tetragonal Zr2Ga (space group I4/mmm) / PET-OMAD-S (machine-learned potential) / formation energy from the elements: -0.39 eV atom⁻¹ [lab value: Zr2Ga (I4/mcm): formation enthalpy = -160 kJ/mol (give or take 0.022, by direct synthesis calorimetry)]